Computed values

| Formula | Symmetry | System | Method | Calculated smallest direct gap [eV] | lab value |
|---|---|---|---|---|---|
| cubic VFeSb | F-43m | external pressure of 6 GPa | DFT (LDA) | 0.919 | - |
| cubic boron monophosphide | - | +1% [111] uniaxial strain | hybrid DFT (HSE06) | 4.191 | BP (F-43m): smallest direct gap 4.25 eV (film, photo- and electroreflectance) |
| hexagonal ordered Mg0.5Zn0.5O | P-6m2 | (0001) biaxial strain, ε = +2% | GW (G0W0@PBE) | 3.702 | Mg0.5Zn0.5O (alloy, P63mc): band gap 4.5 eV (film) |
| tetragonal ordered Mg0.75Zn0.25O | P4/mmm | (001) biaxial strain, ε = -1.6% | DFT (r2SCAN) | 4.512 | - |
| CaAl2Si2-type BaCd2As2 | - | - | HSE06@PBE | 0.926 | band gap 0.73 eV (powder, photoluminescence) |
| rhombohedral barium carbonate (BaCO3) | R3m | uniaxial ε_[0001] = +4.5%, ε_⊥ = 0 | HSE06@PBE | 6.411 | - |
| tetragonal ordered AlAs0.5Sb0.5 | P-4m2 | (001) biaxial strain, ε = -1% | HSE03 | 1.235 | - |
| trigonal InAl2PAs2 | P3m1 | -2.25% [1-100] uniaxial strain | DFT-PBEsol | 0.793 | - |
| otavite (CdCO3) | R-3c | -0.75% uniaxial strain along [0001] | rev-vdW-DF2 | 3.778 | - |
| trigonal MgBeSe2 | P3m1 | - | HSE06@PBE | 3.622 | - |
| 3R-silver indium oxide | - | external pressure of 8 GPa | revPBE | 1.327 | AgInO2 (3-layer polytype, R-3m) at ambient pressure: smallest direct gap 3.0 eV (powder, diffuse reflectance) |
| tetragonal ordered Ga0.5Al0.5Sb | P-4m2 | - | TASK | 1.385 | - |